Simulation summary

TiMo3S6Se2 (Cm) was studied in PBE+D3(BJ), where its formation energy equals -0.96 eV per atom.

Experiment gives Ti (P63/mmc) a volume of 17.64 Å³/atom (diffraction). Within PET-OMat-S (machine-learned potential), α-Ti (P63/mmc) is found to have a volume of 17.3 Å³ per atom.

A (100)-oriented surface of ordered NiGe0.5Si0.5 (P21) (13.7 Å film) was studied in DFT-r2SCAN, where its density of states within about 0.2 eV of the Fermi level equals 0.370 states/eV per atom.

Experiment gives AlSb (zincblende, F-43m) a band gap of 1.58 eV (300 K). Within DFT-r2SCAN, wurtzite AlSb (P63mc) is found to have a theoretical band gap of 1.38 eV.

Experiment gives GeTe (Fm-3m) a volume of 27.27 Å³/atom (diffraction). Within MACE-MPA-0 (machine-learned potential), rhombohedral GeTe is found to have a volume of 28.6 Å³ per atom.

Within HSE06@PBE, the neutral oxygen interstitial (O_i) in NbW2ReS8 (Pmm2) (24-atom cell) is found to have a theoretical widest gap near the Fermi level of 1.037 eV and a theoretical gap between filled and empty levels of 1.037 eV.

Within DFT-PBE, a (110)-oriented surface of CuZnSn (Fmmm) (4.5 Å film) is found to have a work function of 4.50 eV.

Within DFT-r2SCAN, the (110) surface of PdNiZn2 (Pmmm) (4.3 Å film) (remark: doubtful: it includes the strain energy of another functional's geometry) is found to have a surface energy of 1.47 J/m².